DFT results

Calculations on HgMgTe₂ (P3m1) with r²SCAN yield a direction-averaged hole mass mh (harmonic mean) of 0.159 mₑ. With r2SCAN+rVV10, we obtain for MoO₃-II a cell volume per atom of 12.3 Å^3/atom. Experimentally, MoO3 (Pnma) has a volume of 12.69 Å³/atom (diffraction). Calculations on MnPdLaGe₂ (I-4m2) ((110) in-plane biaxial strain of -1%) with HSE yield a net spin moment of 0.88 μB/atom. With r2SCAN+SOC, we obtain for RhV (P2/m) ((001) in-plane biaxial strain of -1%) a density of states N(E) averaged over approximately EF ± 0.2 eV of 0.678 states/eV per atom, a strain energy of 3.937 meV/atom and a direction-averaged in-plane stress σip (positive for tension) of -4.771 GPa. Calculations on AlSeI (C2/m) with r2SCAN+D3(BJ) (remark: without LO-TO splitting) yield an ω_max(Γ) of 435 cm⁻¹. Calculations on SnCuSc₂ (P4/mmm) with optPBE-vdW yield a density of states N(E) averaged over approximately EF ± 0.2 eV of 0.876 states/eV per atom and a mean Fermi speed of 2.521 10⁵ m/s. Calculations on MgHgC4N4S4 (I-4) with r2SCAN+SOC yield a cell volume per atom of 20.4 Å^3/atom. With rVV10, we obtain for NbTaO₂I₆ (Cm) a heat of formation of -1.47 eV atom⁻¹. Calculations on TeSe₂ (R-3m) with TASK yield a theoretical minimum direct band gap of 0.588 eV. Calculations on Ni₃Ru₃Mo₂NbW₃ (P-1) with GGA-PBEsol yield a S-wave velocity of the polycrystalline material of 3.071 km s⁻¹ and a Debye temperature derived from elastic moduli of 426.4 K. Calculations on V₂MoNbC₂ (P4mm) with rVV10 yield a density of states N(E) averaged over approximately EF ± 0.4 eV of 0.620 states/eV per atom. With HSE, we obtain for SnMn₃ (P4mm) (remark: doubtful) a net spin moment of 0.00 μB/atom. With PET-OMat-S+D3(BJ) (machine-learned potential), we obtain for AlInP₂ (P3m1) (P = 1 GPa) a cell volume per atom of 22.5 Å^3/atom. With r²SCAN, we obtain for AlCuS₂ (P6₃/mmc) (under uniaxial strain of +1.2% in the [11-20] direction) a mean transverse normal strain of -0.222 %. Calculations on MgHgS2 (Cm) with GGA-PBEsol yield a cell volume per atom of 21.7 Å^3/atom. With r²SCAN, we obtain for Y₄Te₃SeF₄ (Cm) a crystallographic density Dx of 5.227 g cm⁻³, a mean NN distance of 2.654 angstrom, an a-axis lattice constant of 19.36 angstrom, a length of lattice vector b of 4.131 angstrom, a lattice constant c of 7.154 angstrom and a β angle of the conventional unit cell of 97.22 °. With r²SCAN, we obtain for PtCu₃ (R-3m) (at the lattice parameters of Cu₃Ni) a lowest ω_opt(Γ) (< 0 if imaginary) of -35.96 cm⁻¹. With MACE-MPA-0 (machine-learned potential), we obtain for CoRhTa (P6₃/mmc) (under biaxial strain of +3% in the (0001) plane, other dimensions fixed) (remark: without LO-TO splitting) an ω_max(Γ) of 211 cm⁻¹. With HSE, we obtain for θ-TaN (P-6m2) ((10-10) in-plane biaxial strain of +1.5%) a lowest ω_opt(Γ) (< 0 if imaginary) of 507.5 cm⁻¹. Calculations on Zn₂CdMg₂S₅ (I-4m2) with HISS yield a theoretical band gap of 3.94 eV. Calculations on AgZn₂BaSi (I4mm) with GGA-PBEsol yield a resistivity ρ at 300 K of 24.4 micro-ohm cm. Calculations on Sc₂PBi (P6₃/mmc) (P = 2 GPa) with HISS (remark: without LO-TO splitting) yield an ω_max(Γ) of 312 cm⁻¹. Calculations on Ga₃P₂As (P6₃mc) with PET-MAD-S 1.6+D3(BJ) (machine-learned potential) yield a heat of formation of -0.47 eV atom⁻¹. With r2SCANh, we obtain for HfSnPtSe6 (P312) a theoretical band gap of 1.45 eV. Calculations on Al₅N₂P₃ (R3m) with PET-OMAD-S (machine-learned potential) (remark: without LO-TO splitting) yield an ω_max(Γ) of 681 cm⁻¹. With r2SCAN+rVV10, we obtain for HfVTi2S8 (P3m1) a heat of formation of -1.51 eV atom⁻¹. With HSE06+D3, we obtain for InSiTe₃ (P-31m) ((0001) in-plane biaxial strain of +2.4%) a lowest ω_opt(Γ) (< 0 if imaginary) of 32.74 cm⁻¹. With HSE12+SOC, we obtain for Ca₅SrTe₆ (C2/m) a theoretical minimum direct band gap of 3.097 eV and a direction-averaged hole mass mh (harmonic mean) of 0.301 mₑ. With HSE, we obtain for Zn₃MgSe₄ (P3m1) (at the lattice parameters of MgZn₃S₄) a theoretical band gap of 3.26 eV. Calculations on Sn₂GaAuBa (I4mm) with MS-B86bl yield a density of states N(E) averaged over approximately EF ± 0.2 eV of 0.331 states/eV per atom. Calculations on Bi₂S₃ (R-3c) with r²SCAN yield a lowest ω_opt(Γ) (< 0 if imaginary) of 38.76 cm⁻¹, a direction-averaged optical dielectric constant of 11.71 and an orientationally averaged refractive index in the long-wavelength limit of 3.423. Experimentally, Bi2S3 (orthorhombic, Pnma) has an electronic permittivity of 10.9. With AM05, we obtain for VNb₃Ta₂AsP₅ (Cm) a density of states N(E) averaged over approximately EF ± 0.4 eV of 0.298 states/eV per atom.